Computed values

In the lab, NbAs (I41md) shows a volume of 17.39 Å³/atom (diffraction). PET-OMAD-S (machine-learned potential) gives NbAs (I4₁md, #109) an atomic volume of 17.2 Å^3/atom.
PBEsol predicts that NiSi (Pnma, #62) (lattice fixed to that of PtSi) has a mean NN distance of 2.387 angstrom and an average nearest-neighbor distance at the 10-coordinate Ni site of 2.666 angstrom.
PET-OMAD-S (machine-learned potential) gives Ga3P2Sb (I-4m2) an elastic stiffness coefficient c44 of 46.30 GPa, a Poisson's ratio (Hill) of 0.269, an empirically predicted hardness HV of 5.406 GPa, a longitudinal acoustic velocity (polycrystalline average) of 4.857 km/s, an aggregate shear-wave velocity VS of 2.731 km/s and a Debye temperature derived from elastic moduli of 319.7 K.
In the lab, NaInSe2 (R-3m) shows a volume of 23.79 Å³/atom (diffraction). LDA gives NaInSe₂ (I4/mcm, #140) an atomic volume of 23.5 Å^3/atom.
PET-OMAD-S (machine-learned potential) predicts that ordered GaAs₀.₇₅Sb₀.₂₅ (P3m1, #156) has a shear modulus (VRH average) of 32.89 GPa, a VRH-averaged elastic modulus E of 83.09 GPa, an elastic stiffness coefficient c11 of 103.8 GPa, an elastic stiffness coefficient c12 of 40.05 GPa, an elastic stiffness coefficient c13 of 27.83 GPa and an elastic stiffness coefficient c33 of 127.3 GPa.
PET-OMat-S (machine-learned potential) gives NiAgCu₂ (P4/mmm, #123) (remark: without LO-TO splitting) a maximum zone-center phonon frequency (no LO-TO splitting) of 232 cm^-1.
When OsP2 (Pnnm) is measured, the band gap is 1.2 eV (C18). r2SCAN gives marcasite-type OsP₂ a calculated bandgap of 0.93 eV.
LAK predicts that Al4As3N (P-43m) (remark: doubtful: it includes the strain energy of another functional's geometry) has a mixing energy relative to AlAs and AlN in the F-43m structure of 278.1 meV atom⁻¹.
LDA gives β-NaN₃ (7.5 GPa) a hole effective mass mh* harmonically averaged over directions of 1.778 mₑ.
PBEsol gives MgGeN₂ (P3m1, #156) ((0001) biaxial strain, ε = +0.8%) an atomic volume of 12.1 Å^3/atom.
r2SCAN gives Ta₂CSi (Pmm2, #25) (lattice fixed to that of W₂CSi) a DOS within ~0.2 eV of EF of 0.528 states/eV per atom, a mean Fermi speed of 3.823 10⁵ m/s, an orientationally averaged unscreened plasma frequency of 4.484 eV and a directionally averaged resistivity–mean free path product of 10.98 10⁻¹⁶ Ω m².
MACE-MPA-0 (machine-learned potential) predicts that NiAs-type ScTe (uniaxial strain ε = +2.4% along [0001]) (remark: without LO-TO splitting) has a maximum zone-center phonon frequency (no LO-TO splitting) of 176 cm^-1.
Experimentally, ZnTe (F-43m) has a density of 5.72 g/cm³ (cubic, 298 K) and a = 6.104 Å (cubic, 300 K). PBEsol gives cubic ZnTe a ρ of 5.741 g/cm^3, a mean NN distance of 2.627 angstrom, a lattice parameter along the a axis of 6.067 angstrom and a minimum Zn–neighbor distance d_min of 2.627 angstrom.
TPSS predicts that half-Heusler LiZnAs ((001) biaxial strain, ε = -2%) has an atomic volume of 16.9 Å^3/atom.
r2SCAN gives VWCS (R3m, #160) a DOS within ~0.2 eV of EF of 0.690 states/eV per atom, a mean Fermi speed of 3.636 10⁵ m/s, an orientationally averaged unscreened plasma frequency of 4.878 eV, an in-plane Drude plasma frequency of 5.183 eV, a directionally averaged resistivity–mean free path product of 9.115 10⁻¹⁶ Ω m² and a basal-plane ρλ of 8.035 10⁻¹⁶ Ω m².
When TiRu (Pm-3m) is measured, the volume is 14.47 Å³/atom (diffraction). LDA gives B2 TiRu (Pm-3m) an atomic volume of 13.8 Å^3/atom.
Measurements on TiN (Fm-3m) at ambient pressure find a volume of 9.49 Å³/atom (diffraction). r2SCAN gives osbornite (TiN) (6 GPa) an atomic volume of 9.3 Å^3/atom.
PBEsol gives NaLi₂F₃ (Immm, #71) (remark: doubtful: the cell and its end members may not have kept one structure) a mixing energy relative to LiF and NaF in the Fm-3m structure of 46.03 meV atom⁻¹.
When ZrCoBi (F-43m) is measured, the longitudinal speed of sound is 4.613 km/s (polycrystal, 295 K, ultrasonic speeds of sound), the transverse speed of sound is 2.558 km/s (polycrystal, 295 K, ultrasonic speeds of sound) and the Debye temperature is 314 K (polycrystal, 295 K, from elastic constants, ultrasonic speeds of sound). PET-OMAD-S (machine-learned potential) gives half-Heusler ZrCoBi a longitudinal acoustic velocity (polycrystalline average) of 4.519 km/s, an aggregate shear-wave velocity VS of 2.530 km/s and a Debye temperature derived from elastic moduli of 312.7 K.
PBE gives NiRu₂Al (F-43m, #216) a DOS within ~0.2 eV of EF of 1.198 states/eV per atom and a mean Fermi speed of 1.618 10⁵ m/s.
MEAM (force field) predicts that 3C-SiC ((001) biaxial strain, ε = -2.4%) has an E(ε) − E(0) of 16.80 meV atom⁻¹ and an average in-plane normal stress (+ tensile, − compressive) of -11.11 GPa.
PBEsol predicts that LuRu₂Si₂ (I4/mmm, #139) has a formation energy from the elements of -0.89 eV/atom.
PET-OMAD-S (machine-learned potential) predicts that NaZn2 (Fd-3m) has a bulk modulus B of 40 GPa.
PBE predicts that ordered Nb₀.₅Ta₀.₅Co₃ (P-6m2, #187) has a DOS within ~0.2 eV of EF of 0.997 states/eV per atom.
rev-vdW-DF2 predicts that BN (Fmm2, #42) (4 GPa) has a hole effective mass mh* harmonically averaged over directions of 0.903 mₑ.
In the lab, Si (P63/mmc) shows a band gap of 1.2 eV (4-layer polytype, optical transmission). GW (G₀W₀@LDA) predicts that 2H-Si has a calculated bandgap of 1.00 eV.
PET-OMAD-S (machine-learned potential) predicts that spinel Mg₂SiO₄ (uniaxial strain ε = +2.4% along [001]) has an E(ε) − E(0) of 4.096 meV atom⁻¹ and a tension-positive uniaxial stress of 5.720 GPa.
As measured, unstrained ScB2 (P6/mmm) has a resistivity of 55 μΩ cm (293 K, approximate, read from a figure). PBEsol gives AlB2-type ScB₂ (P6/mmm, #191) ((10-10) biaxial strain, ε = -1.6%) an electrical resistivity at 300 K of 7.1 uOhm cm.
PBEsol predicts that ordered Zr₀.₅Ti₀.₅N (P-6m2, #187) has a DOS within ~0.2 eV of EF of 0.272 states/eV per atom, a mean Fermi speed of 4.300 10⁵ m/s, an orientationally averaged unscreened plasma frequency of 4.447 eV, an in-plane Drude plasma frequency of 3.486 eV, a c-axis Drude plasma frequency of 5.918 eV and a directionally averaged resistivity–mean free path product of 14.11 10⁻¹⁶ Ω m².
PBEsol gives TiTaC₂ (P4/mmm, #123) a formation energy from the elements of -0.86 eV/atom.
PBEsol gives RhPtNiAl3 (P4mm) a DOS within ~0.2 eV of EF of 0.362 states/eV per atom, a shear modulus (VRH average) of 65.93 GPa, a VRH-averaged elastic modulus E of 177.7 GPa, an elastic stiffness coefficient c11 of 245.7 GPa, an elastic stiffness coefficient c12 of 155.7 GPa and an elastic stiffness coefficient c13 of 180.9 GPa.
Experiment gives Li2AuGa (F-43m) a = 6.188 Å. PBEsol predicts that Li₂AuGa (F-43m, #216) has a lattice parameter along the a axis of 6.138 angstrom, a ρ of 8.060 g/cm^3 and a mean NN distance of 2.658 angstrom.